Computed values

Within DD-PBE0, RbKTl2Cl4 (space group P2/m) is found to have a calculated largest energy gap near the Fermi level of 5.905 eV and a calculated HOMO-LUMO gap of 5.905 eV. Within DFT (LDA), neutral antisite Mg on the Sn sublattice (Mg_Sn) in MgSnSi2O6 (space group C2/c) (simulation box of 60 atoms) is found to have a calculated largest energy gap near the Fermi level of 3.200 eV and a calculated HOMO-LUMO gap of 3.200 eV. Within DFT-r2SCAN, S substituting for Se in HgAl2SeTe3 (space group P1) (1 in 5) is found to have a calculated largest energy gap near the Fermi level of 1.552 eV and a calculated HOMO-LUMO gap of 1.552 eV. Within DFT-HSE06, substitutional Cd on the Zn site (Cd_Zn) in Mg2ZnO3 (space group P42/mmc) (1 in every 8 substituted) is found to have a calculated largest energy gap near the Fermi level of 3.606 eV and a calculated HOMO-LUMO gap of 3.606 eV. Substitutional Cl on the O site (Cl_O) (site 6 of 6) in BaV3O8 (space group P21/m) (with 6.25% chlorine) was studied in DFT-HSE06, where its calculated largest energy gap near the Fermi level equals 2.333 eV, its calculated HOMO-LUMO gap equals 2.333 eV, its total spin moment ms of the cell equals 3 μ_B and its largest atomic spin magnetic moment equals 0.777 μ_B. Within DFT-HSE06, a neutral Cd vacancy (site 1 of 3) in Mg2Cd3Zn3S8 (space group Pm) (32-atom cell) is found to have a calculated largest energy gap near the Fermi level of 2.181 eV, a calculated HOMO-LUMO gap of 0.000 eV, a total spin moment ms of the cell of 2 μ_B and a largest atomic spin magnetic moment of 0.366 μ_B. Substitutional I on the S site (I_S) (site 1 of 4) in selenium disulfide (space group P1) (with 12.5% iodine) was studied in HSE06+D3(BJ) (remark: doubtful: the cells may differ in a second way, such as a distortion that only some of them made, so their differences needn't come from the stated change), where its calculated largest energy gap near the Fermi level equals 0.278 eV and its calculated HOMO-LUMO gap equals 0.000 eV. Within evGW0@r2SCAN, substitutional Ag on the Cu site (Ag_Cu) in stannite-type Cu2CdGeTe4 (1 in every 8 substituted) (remark: doubtful) is found to have a calculated largest energy gap near the Fermi level of 0.270 eV. Substitutional Sb on the Se site (Sb_Se) (6-fold site) in CsCuZrSe3 (space group Cmcm) (1 in every 18 substituted) was studied in DFT-HSE06, where its calculated largest energy gap near the Fermi level equals 0.702 eV and its calculated HOMO-LUMO gap equals 0.000 eV. A neutral K vacancy (V_K) in Fr3K2AgSb2 (space group R-3m) (simulation box of 32 atoms) was studied in DFT-PBEsol, where its calculated largest energy gap near the Fermi level equals 0.745 eV and its calculated HOMO-LUMO gap equals 0.000 eV. A neutral Pt-on-Sn antisite (site 1 of 2) in Sn4PtSe10 (space group P-3m1) (45-atom cell) was studied in N12-SX, where its calculated largest energy gap near the Fermi level equals 0.607 eV and its calculated HOMO-LUMO gap equals 0.607 eV. Within optB88-vdW, substitutional Pt on the vanadium site (Pt_V) in B-vanadia (space group C2/c) (with 25% platinum) (remark: doubtful: the moment doesn't fit the electron count, so bands are partly filled on this k-mesh) is found to have a calculated largest energy gap near the Fermi level of 0.798 eV and a calculated HOMO-LUMO gap of 0.000 eV. As measured, undoped V2O5 (Pmmn) has an optical gap of 2.31 eV (powder, diffuse reflectance). Substitutional Ga on the Cd site (Ga_Cd) (site 1 of 3) in Cd6ZnS7 (space group F222) (1 in every 12 substituted) was studied in r2SCAN+SOC, where its calculated largest energy gap near the Fermi level equals 1.402 eV and its calculated HOMO-LUMO gap equals 0.000 eV. Within WC, In substituting for Sn in NiSnF6 (space group R-3) (1 in 4) is found to have a calculated largest energy gap near the Fermi level of 1.133 eV and a calculated HOMO-LUMO gap of 0.000 eV. GaAl3P3As (space group Amm2) was studied in LAK, where its calculated largest energy gap near the Fermi level equals 1.972 eV and its calculated HOMO-LUMO gap equals 1.972 eV. A neutral Pb vacancy (V_Pb) (next to 1 S and 3 Te) in Pb3Cd5S6Te2 (space group Cm) (simulation box of 32 atoms) was studied in DFT-HSE06, where its calculated largest energy gap near the Fermi level equals 1.432 eV and its calculated HOMO-LUMO gap equals 1.432 eV. A neutral In vacancy (V_In) in InHS (space group P-1) (simulation box of 24 atoms) was studied in HSE06+D3(BJ) (remark: doubtful), where its calculated largest energy gap near the Fermi level equals 0.963 eV. Substitutional Bi on the In site (Bi_In) in corundum-type indium sesquioxide (1 in every 16 substituted) was studied in DFT-HSE06, where its calculated largest energy gap near the Fermi level equals 1.960 eV and its calculated HOMO-LUMO gap equals 1.960 eV. When undoped In2O3 (corundum type, R-3c) is measured, the band gap is 3.0 eV (approximate). Within DFT-HSE06, substitutional Zn on the Al site (Zn_Al) (next to 2 As and 2 P) in Ga3Al4P2As5 (space group I-4m2) (1 in every 8 substituted) is found to have a calculated largest energy gap near the Fermi level of 1.570 eV and a calculated HOMO-LUMO gap of 0.000 eV. Within DFT-HSE06, a neutral O vacancy (site 2 of 4) in MgCu2P2O8 (space group C2) (52-atom cell) (remark: doubtful) is found to have a calculated largest energy gap near the Fermi level of 2.273 eV. Within DFT-PBEsol, substitutional As on the P site (As_P) in chalcopyrite cadmium tin phosphide (space group I-42d) (1 in every 16 substituted) is found to have a calculated largest energy gap near the Fermi level of 0.298 eV and a calculated HOMO-LUMO gap of 0.298 eV. As measured, undoped CdSnP2 (I-42d) has a band gap of 1.17 eV. Neutral antisite Mg on the Cd sublattice (Mg_Cd) (site 2 of 2) in Mg2CdZnO4 (space group Pm) (simulation box of 32 atoms) was studied in DFT-r2SCAN, where its calculated largest energy gap near the Fermi level equals 1.791 eV and its calculated HOMO-LUMO gap equals 1.791 eV. ScPoBr (space group Pmmn) was studied in HSE06+D3(BJ), where its calculated largest energy gap near the Fermi level equals 0.783 eV and its calculated HOMO-LUMO gap equals 0.783 eV. Within B3LYP, 2H-MoSe2 (space group P63/mmc) is found to have a calculated largest energy gap near the Fermi level of 1.772 eV and a calculated HOMO-LUMO gap of 1.772 eV. In experiments on MoSe2 (P63/mmc), the band gap is 1.1 eV (layer-type).